{"formula": "lithium metavanadate (LiVO₃)", "sg": "#62", "observed": "LiVO3 (C2/c): band gap 3.1 eV (powder, 295 K, diffuse reflectance)", "xc": "DFT-HSE06", "calculated band-gap energy [eV]": 4.63}
{"formula": "CsNaMoO₄ (cesium sodium molybdenum oxide)", "sg": "#7", "xc": "r²SCANh", "calculated band-gap energy [eV]": 6.10}